Q: What does r2SCAN+U give for Sr₆ZrTi₃Tc₂O₁₈ [C2/m, #12]?
A: The total magnetic moment per atom is 0.00 μB per atom.

Task: estimate the r²SCAN result for V₂CoRuGeAs [P2₁/m, #11].
Answer: volume per atom 13.7 Å³ per atom

Task: estimate the r2SCAN+rVV10 result for TeSO [P1̄, #2] (spin-paired calculation).
Answer: formation energy -0.55 eV atom⁻¹

Q: What does r2SCAN+rVV10 give for GeSiN₂S [P1̄, #2]?
A: The formation energy is -0.74 eV atom⁻¹.

Q: What does r²SCAN give for orthorhombic inverse perovskite Ca₃SiO [Pnma, #62]?
A: The volume per atom is 20.8 Å³ per atom.
In experiments on Ca3SiO (Pnma), the volume is 20.98 Å³/atom (diffraction).

Q: What does HSEsol give for CaIn₄I₆ [P4/mnc, #128]?
A: The theoretical bandgap is 1.81 eV.

Task: estimate the HSE result for Ga2TeSe2 [I41md].
Answer: theoretical smallest direct gap 2.66 eV and theoretical band gap including spin-orbit coupling 2.33 eV

Q: What does r²SCAN give for Hf₇B₂ [P6̄m2, #187] (spin-paired calculation)?
A: The formation energy is -0.34 eV atom⁻¹.

Q: What does r2SCAN+rVV10 give for NiAs2S4 [C2/m]?
A: The volume per atom is 20.2 Å³ per atom.

Q: What does r²SCAN give for the (210) surface of TaNb4Fe4As4 [I4/m]?
A: The surface formation energy is 1.76 J/m².

Q: What does r2SCAN+rVV10 give for Al5Sb4P [P-4m2]?
A: The density is 3.98 g/cm³, the energy relative to competing phases is 36 meV atom⁻¹ and the cohesive energy Ec is 3.64 eV atom⁻¹.

Task: estimate the SCAN result for Sr₂RuNbO₆ [I4₁22, #98].
Answer: total magnetic moment per atom 0.10 μB per atom

Task: estimate the an optimally tuned hybrid (PBE-based, with a spin-orbit correction) result for BaYAuTe₃ [Cmcm, #63].
Answer: theoretical lowest direct band gap minus fundamental band gap from the optimally tuned hybrid 0.30 eV

Task: estimate the r2SCAN+rVV10 result for Sn2NbTe6 [P2/m].
Answer: formation energy -0.24 eV atom⁻¹

Task: estimate the r2SCAN+rVV10 result for La₂ZnNiS₆ [Pc, #7] (remark: the magnetic order is undecided).
Answer: maximum on-site magnetic moment 0.27 μ_B, magnetic polarization J 0.02 T, abs(P(EF)) 48 % and min(E_non-FM) − EFM 0.0 meV per magnetic atom

Q: What does r²SCAN give for Cr₆C [C2/m, #12]?
A: The total magnetic moment per atom is 0.27 μB per atom.